First-principles data

r²SCAN+D4 gives Ag2GeS3 in Cmc21 a volume of 22.0 Å³ per atom. In experiments on it, the volume is 22.06 Å³/atom (diffraction). r²SCAN+D3 predicts that B20 FeGe in P213 has a volume of 12.6 Å³ per atom. Experiment gives it a volume of 12.89 Å³/atom (diffraction). LAK predicts that Bi7O5F11 in C2 has a volume of 15.3 Å³ per atom. Experiment gives it a volume of 14.85 Å³/atom (293 K, diffraction). revPBE+D3 gives TmZn in Pm-3m a volume of 20.7 Å³ per atom. Measurements on it find a volume of 21.70 Å³/atom (diffraction). vdW-DF2 predicts that PbBiO2Cl in Cmcm has a volume of 21.9 Å³ per atom. Measurements on it find a volume of 19.49 Å³/atom (diffraction). PET-OMat (a learned potential that was trained on PBE), at its own relaxed structure and not DFT's predicts that Heusler Pd2ZrAl has a volume of 16.8 Å³ per atom. rev-vdW-DF2 predicts that Ca3Fe2Si3O12 in Ia-3d has a volume of 11.1 Å³ per atom. When it is measured, the volume is 10.97 Å³/atom (293 K, diffraction). PBEsol predicts that K3Cr2P3S12 in P21/c has a volume of 26.4 Å³ per atom. Experiment gives K3Cr2P3S12 (P21/c) a volume of 26.15 Å³/atom (diffraction). rVV10 predicts that δ′-LiAl3 in Pm-3m has a volume of 16.2 Å³ per atom. r2SCAN gives Sc2Co in I4/mcm a volume of 18.5 Å³ per atom. Experimentally, it has a volume of 19.04 Å³/atom (diffraction). r²SCAN+rVV10 predicts that D03 Fe3Ga has a volume of 12.0 Å³ per atom. In experiments on Fe3Ga (Pm-3m), the volume is 12.67 Å³/atom (diffraction). r2SCAN gives Na2Ga2GeS6 in Fdd2 a volume of 23.8 Å³ per atom. Experimentally, Na2Ga2GeS6 (Fdd2) has a volume of 23.31 Å³/atom (293 K, diffraction). HSE06 predicts that WOF4 in P-1 (remark: it relaxed far from the starting structure) has a volume of 19.9 Å³ per atom. When WOF4 (C2/m) is measured, the volume is 14.86 Å³/atom (diffraction). BLYP gives La4FeSb2S10 in Pbcm a volume of 24.5 Å³ per atom. When La4FeSb2S10 (Pbcm) is measured, the volume is 22.43 Å³/atom (293 K, diffraction). BLYP predicts that AgNbO3 in Pbcm has a volume of 13.2 Å³ per atom. As measured, it has a volume of 12.15 Å³/atom (292 K, diffraction). PET-MAD (a learned potential that was trained on r²SCAN), at its own relaxed structure and not DFT's predicts that ZrCl4 in P2/c has a volume of 29.2 Å³ per atom. Experimentally, it has a volume of 27.82 Å³/atom (diffraction). PBE gives Sm2Ti2O5S2 in I4/mmm a volume of 15.5 Å³ per atom. In experiments on Sm2Ti2O5S2 (I4/mmm), the volume is 15.22 Å³/atom (diffraction). BLYP gives zinc-blende InP in F-43m a volume of 28.0 Å³ per atom. In experiments on InP (F-43m), the volume is 25.27 Å³/atom (diffraction). revPBE+D3 gives Na2B8O13 in P21/c a volume of 10.7 Å³ per atom. In experiments on it, the volume is 10.70 Å³/atom (diffraction). AFQMC predicts that c-Si (r2SCAN-optimized structure) (remark: in a supercell of 8 atoms, carried to the infinite crystal by the RPA) has a volume of 20.1 Å³ per atom. As measured, it has a volume of 20.02 Å³/atom (298 K, diffraction). r2SCAN gives Li2EuGeS4 in I-42m a volume of 20.5 Å³ per atom. BLYP predicts that rhombohedral AgTaO3 in R3c has a volume of 12.9 Å³ per atom. In experiments on AgTaO3 (R3c), the volume is 12.10 Å³/atom (diffraction). RPBE gives C15 YFe2 a volume of 16.8 Å³ per atom. AM05 gives Mo5Ge3 in P63/mcm a volume of 14.9 Å³ per atom.